formula & space group & system & theory & remark & result & expt. \\
\hline
V2RhPd & P4/mmm & - & LDA & - & density of electronic states g(E) within roughly 0.2 eV on either side of the Fermi level 1.006 states/eV per atom; average band velocity magnitude at EF 3.616 10⁵ m/s & - \\
trigonal Fe2Al & P-3m1, trigonal & - & PET-OMat-S (machine-learned potential) & - & average volume per atom 12.3 A^3/atom & - \\
cubic Mn2FeAs & F-43m, cubic & - & mBEEF & doubtful & net magnetization 0.75 μB/atom & - \\
MnFe3Se4 & P-42m & - & SevenNet-0 (machine-learned potential) & without LO-TO splitting & ω_max(Γ) 299 1/cm & - \\
DyCu2Si2 & I4/mmm & - & PBEsol & - & spin polarization near EF -83.60 %; maximum local spin moment 4.652 μ_B & ordered moment = 8.2 μB (for Dy, neutron powder diffraction) \\
rhombohedral ordered In0.5Ga0.5N & R3m, rhombohedral & shear strain of +3.6% between the [11-20] and [1-100] directions & GFN1-xTB (tight binding) & - & strain energy per atom 2.475 meV atom⁻¹; shear component of the stress tensor 1.486 GPa & - \\
orthorhombic Sc5As4Se & Immm, orthorhombic & - & r2SCAN & - & average volume per atom 20.6 A^3/atom & - \\
hexagonal HfPdSb & P-62m, hexagonal & (0001) biaxial strain, ε = +0.5% & LAK & - & density of electronic states g(E) within roughly 0.2 eV on either side of the Fermi level 0.733 states/eV per atom & - \\
rhombohedral Mn4GaGe3 & R3, rhombohedral & - & BEEF-vdW & - & density of electronic states g(E) within roughly 0.2 eV on either side of the Fermi level 0.784 states/eV per atom; spin polarization near EF 18.16 %; maximum local spin moment 1.995 μ_B & - \\
triclinic C20H14F4O4 & P-1, triclinic & at p = 1 GPa & r2SCAN+D3(BJ) & - & cell parameter along the c axis 10.38 angstrom; density 1.700 g cm⁻³; mean nearest-neighbor separation 1.174 angstrom; minimum first-shell distance around C 1.077 angstrom; longest C bond length in the first coordination shell 1.492 angstrom & - \\
tetragonal Hg2MgSTe2 & I-4m2, tetragonal & (110) biaxial strain, ε = -0.5% & HSE06 & - & (110) out-of-plane strain 0.671 % & - \\
tetragonal LiTaF6 & P4_2/mcm, tetragonal & - & PBEsol & without LO-TO splitting & ω_max(Γ) 678 1/cm & - \\
cubic UCo4Sn & F-43m, cubic & +0.5% [111] uniaxial strain & r2SCAN & - & unit cell dimension a 6.892 angstrom; density 12.02 g cm⁻³; mean nearest-neighbor separation 2.548 angstrom; minimum first-shell distance around Co 2.393 angstrom; longest Co bond length in the first coordination shell 2.481 angstrom; mean transverse strain ε_trans -0.166 % & - \\
trigonal Rb2LiCrI6 & P-3m1, trigonal & (0001) biaxial strain, ε = -2.25% & r2SCAN & - & computed VBM–CBM gap 1.25 eV & - \\
triclinic Ir4Pt6Ni2CuAu3 & P1, triclinic & - & MACE-MPA-0 (machine-learned potential) & - & lowest Γ-point phonon frequency excluding acoustic modes (imaginary reported as negative) 50.33 1/cm & - \\
rhombohedral Sr3Bi2 & R-3, rhombohedral & - & MS1 & doubtful: it includes the strain energy of another functional's geometry & ΔEf -0.95 eV/atom & - \\
triclinic Al4NP2Sb & P1, triclinic & - & TASK & - & density of electronic states g(E) within roughly 0.4 eV on either side of the Fermi level 0.084 states/eV per atom & - \\
orthorhombic ZnSiSbP & I2_12_12_1, orthorhombic & - & vdW-DF3-opt2 & - & average volume per atom 23.0 A^3/atom & - \\
CoNi3 & P-6m2 & +1% biaxial strain in the (0001) plane & N12 & - & average volume per atom 10.6 A^3/atom & - \\
GdInS2 & R-3m & - & PBEsol & - & incompressibility 46 GPa & - \\
orthorhombic ordered Ru2Si0.5Ge0.5 & Pmn2_1, orthorhombic & - & PBEsol & without LO-TO splitting & ω_max(Γ) 369 1/cm & - \\
NaBrF6 & R-3m & - & PBEsol & doubtful & average volume per atom 15.5 A^3/atom & - \\
tetragonal RbMgCuTe2 & I-4m2, tetragonal & +3% [110] uniaxial strain & r2SCAN & - & strain energy per atom 2.025 meV atom⁻¹; σ (uniaxial, tension positive) 0.736 GPa & - \\
tetragonal Ru2CoPtNi2 & P4mm, tetragonal & - & PBEsol & - & incompressibility 278 GPa & - \\